DFT results

[r²SCAN+U+rVV10] rhombohedral MnWO4(SeO3) (R-3m): volume = 12.9 Å³ per atom
[r²SCAN+rVV10] Sr3MgAs6O18I2 (P3): volume = 15.7 Å³ per atom
[r²SCAN] triclinic Y4ZrSi (yttrium zirconium silicide) (P-1): volume = 28.2 Å³ per atom
[r²SCAN+rVV10] tetragonal Nb-Co compound NbCo2 (P4/mmm): volume = 13.2 Å³ per atom; vs experimental value: NbCo2 (Fd-3m): volume 12.95 Å³/atom (diffraction)
[r²SCAN] rhombohedral Rb6Ti7Te14 (rubidium titanium telluride) (R3): volume = 32.6 Å³ per atom
[r²SCAN] monoclinic NiTi2NbN5 (nickel titanium niobium nitride) (Cm): volume = 10.8 Å³ per atom
[r²SCAN] tetragonal Nb-V-Mn compound NbV2Mn6 (I4/mmm): volume = 14.5 Å³ per atom
[r²SCAN] hexagonal Zr4TaNbN6 (zirconium tantalum niobium nitride) (P-6m2): volume = 11.5 Å³ per atom
[r²SCAN+U] rhombohedral Cs2BaMo2O8 (cesium barium molybdenum oxide) (R-3m): volume = 19.8 Å³ per atom
[r²SCAN+D4] CdI2-type hafnium(IV) telluride: volume = 31.5 Å³ per atom
[r²SCAN] Co2Ru5 (Cmc21): volume = 12.8 Å³ per atom
[r²SCAN+rVV10] triclinic La2TiWS6 (lanthanum titanium tungsten sulfide) (P-1): volume = 20.9 Å³ per atom
[r²SCAN] monoclinic PdSnGe (palladium tin germanide) (P2_1/m): volume = 20.5 Å³ per atom
[GGA-PBEsol] ScTiCo2Be18Si4 (I4/mcm): volume = 9.6 Å³ per atom
[r²SCAN] tetragonal La-Rh compound LaRh2 (I4_1/amd): volume = 22.1 Å³ per atom; vs experimental value: LaRh2 (Fd-3m): volume 18.49 Å³/atom (diffraction)
[r²SCAN+rVV10] triclinic BeGeW2Te6 (P1): volume = 26.6 Å³ per atom
[r²SCAN] CuGeC (C2): volume = 14.7 Å³ per atom
[r²SCAN] cubic NbSi4N7 (F-43m): volume = 11.4 Å³ per atom
[r²SCAN+rVV10] rhombohedral CdPb2As2 (cadmium lead arsenide) (R-3m): volume = 26.8 Å³ per atom
[r²SCAN] Sr5Sn2Ge (P21/c): volume = 37.5 Å³ per atom
[r²SCAN+rVV10] orthorhombic PdGeAs2 (Pbcn), spin polarisation off: volume = 19.0 Å³ per atom
[r²SCAN+U] rhombohedral Fe8V7O24 (iron vanadium oxide) (R3): volume = 10.3 Å³ per atom
[r²SCAN+rVV10] tetragonal Y-Sc-Ni-Bi compound Y2ScNi2Bi5 (P-4m2): volume = 24.6 Å³ per atom
[r²SCAN+rVV10] tetragonal La5Sb4P (I4/m): volume = 33.4 Å³ per atom